r2SCAN+D3(BJ) run on SSeSn [P6_3mc, no. 186] (remark: without LO-TO splitting) finished: ω_max(Γ) = 331 1/cm
SevenNet-l3i5 (machine-learned potential) run on Ba2NbO6Ti [P4/mmm, no. 123] (remark: without LO-TO splitting) finished: ω_max(Γ) = 565 1/cm
PET-MAD-S 1.6 (machine-learned potential) run on Cd3Pb2S4Se [R3m, no. 160] (remark: without LO-TO splitting) finished: ω_max(Γ) = 290 1/cm
SevenNet-0 (machine-learned potential) run on Ba2Ni2Sn [C2/c, no. 15] (remark: without LO-TO splitting) finished: ω_max(Γ) = 124 1/cm
PET-OMAD-S (machine-learned potential) run on CGe5Si5Sn [P3m1, no. 156] (remark: without LO-TO splitting) finished: ω_max(Γ) = 725 1/cm
CHGNet 0.3.0 (machine-learned potential) run on AgO4VZn [I-4, no. 82] (remark: without LO-TO splitting) finished: ω_max(Γ) = 759 1/cm
PET-OMAD-S (machine-learned potential) run on Au2CuSn4 [C2/m, no. 12] (remark: without LO-TO splitting) finished: ω_max(Γ) = 193 1/cm
BEEF-vdW run on BiCs2Na [P6_3/mmc, no. 194] (remark: doubtful: the result may have an error that comes from the set-up or the analysis; without LO-TO splitting) finished: ω_max(Γ) = 169 1/cm
PET-OMat-S (machine-learned potential) run on Y2Cu2Cd [Immm] (remark: without LO-TO splitting) finished: ω_max(Γ) = 204 1/cm
HSE06 hybrid DFT run on AlBa3GaSn2 [Imm2, no. 44] (remark: without LO-TO splitting) finished: ω_max(Γ) = 332 1/cm
MACE-MPA-0 (machine-learned potential) run on Co7Fe2 [P-31m, no. 162] (remark: without LO-TO splitting) finished: ω_max(Γ) = 214 1/cm
r2SCAN+D3(BJ) run on AuO2Sc [R-3m, no. 166] (remark: without LO-TO splitting) finished: ω_max(Γ) = 676 1/cm
PET-OMat-S (machine-learned potential) run on Ga12Ti [Im-3, no. 204] (remark: without LO-TO splitting) finished: ω_max(Γ) = 203 1/cm
MACE-MPA-0 (machine-learned potential) run on AgCo8 [I4/mmm, no. 139] (remark: without LO-TO splitting) finished: ω_max(Γ) = 231 1/cm
PET-OMat-S (machine-learned potential) run on HfPdSb [P-62m] (remark: without LO-TO splitting) finished: ω_max(Γ) = 197 1/cm
DFT (PBEsol) run on CuFeSb [P4/nmm, no. 129] (remark: without LO-TO splitting) finished: ω_max(Γ) = 253 1/cm
DFT (PBEsol) run on CrMo6V [Cmmm, no. 65] (remark: without LO-TO splitting) finished: ω_max(Γ) = 291 1/cm
PET-OMat-S (machine-learned potential) run on Al5Cu4Ru [P4/mmm, no. 123] (remark: without LO-TO splitting) finished: ω_max(Γ) = 401 1/cm
DFT (PBEsol) run on Mg5SSe4 [Immm, no. 71] (remark: without LO-TO splitting) finished: ω_max(Γ) = 312 1/cm
SevenNet-0+D3(BJ) (machine-learned potential) run on Bi2S9Si3 [P6_3/m, no. 176] (remark: without LO-TO splitting) finished: ω_max(Γ) = 544 1/cm
MACE-MPA-0 (machine-learned potential) run on Pb2SeTe4Zn3 [I4mm, no. 107] (remark: without LO-TO splitting) finished: ω_max(Γ) = 211 1/cm
SevenNet-l3i5 (machine-learned potential) run on O6RuSr3 [R-3, no. 148] (remark: without LO-TO splitting) finished: ω_max(Γ) = 641 1/cm
MACE-MPA-0 (machine-learned potential) run on AgAuO2Sr [C2/c, no. 15] (remark: without LO-TO splitting) finished: ω_max(Γ) = 500 1/cm
HSE12 run on MnSb2Ti [P-3m1, no. 164] (remark: without LO-TO splitting) finished: ω_max(Γ) = 266 1/cm
DFT (PBEsol) run on CdGa2Ni6 [C2/m, no. 12] (remark: without LO-TO splitting) finished: ω_max(Γ) = 261 1/cm
MACE-MPA-0 (machine-learned potential) run on NbS5Ta [P4/nmm, no. 129] (remark: doubtful: it relaxed to a cell whose proportions differ from the given one's by over 8%; without LO-TO splitting) finished: ω_max(Γ) = 478 1/cm
MACE-MPA-0+D3(BJ) (machine-learned potential) run on As2SeS2O2 [C2/c] (remark: without LO-TO splitting) finished: ω_max(Γ) = 848 1/cm
DFT (PBEsol) run on AgAuPdSn2 [P3m1, no. 156] (remark: without LO-TO splitting) finished: ω_max(Γ) = 177 1/cm
rVV10 run on carbonyl sulfide [R3m, no. 160], P = 0.5 GPa (remark: without LO-TO splitting) finished: ω_max(Γ) = 1961 1/cm [observed: COS (R3m): highest zone-centre phonon = 2004 cm⁻¹ (film, 65 K, infrared transmission at normal incidence)]
SevenNet-0 (machine-learned potential) run on Ba3Sr3Pb2SiGe3 [C2] (remark: without LO-TO splitting) finished: ω_max(Γ) = 211 1/cm
SevenNet-l3i5 (machine-learned potential) run on BiMg2O6Y [R3, no. 146] (remark: without LO-TO splitting) finished: ω_max(Γ) = 588 1/cm
SevenNet-0+D3(BJ) (machine-learned potential) run on C18H12ClN3O3 [P-1, no. 2] (remark: without LO-TO splitting) finished: ω_max(Γ) = 3371 1/cm